| crystal | symmetry | case | method | calculated band gap [eV] | experiment |
|---|---|---|---|---|---|
| zinc-blende AlP | F-43m | +2.25% biaxial strain in the (001) plane | HSE06 | 2.15 | unstrained AlP (F-43m): band gap 2.45 eV (300 K, indirect) |
| Heusler GeLiPd2 | #225 | - | LDA (VWN) | 0.00 | band gap 0 eV (a metal, no gap) |
| WMoS2Se2 | - | sheet, +0.75% biaxial strain in its plane | optB86b-vdW | 1.44 | - |
| CdCuO2 | #115 | - | RPBE | 0.00 | - |
| GePb3C3Sn | P3m1 | at 6 GPa | WC | 0.00 | - |
| MoS4Ta | #187 | - | LDA+SOC | 0.00 | - |
| ordered Ta0.5Nb0.5W | #47 | - | LDA (VWN) | 0.00 | - |
| Pb2CdSn3Te6 | P4/mmm | +0.5% uniaxial strain along [110] | HSE06 | 0.00 | - |
| BeCdClN | #156 | pressure: 5 GPa | LDA | 0.51 | - |
| yttrium niobate | #65 | pressure: 7.5 GPa | LDA | 2.25 | YNbO4 (C2/c) at ambient pressure: band gap 4.1 eV |
| W3GeSi5 | Cm | +3% uniaxial strain along [010], other dimensions held | LDA | 0.00 | - |
| GeHfO8SnZr | #6 | uniaxial strain ∥ [001]: -1.5% | GW (G0W0@PBEsol) | 3.85 | - |
| NbSi2Zr | #47 | pressure: 5 GPa | r²SCAN | 0.00 | - |
| S4Se4Sn2WZr | #12 | under biaxial strain of +0.75% in the (100) plane | revPBE | 0.00 | - |
| ordered Ge0.375Si0.625 | #8 | uniaxial strain ∥ [100]: +3% | r²SCAN | 0.50 | - |
| CO8Si3 | #42 | - | PBE0@PBE | 7.91 | - |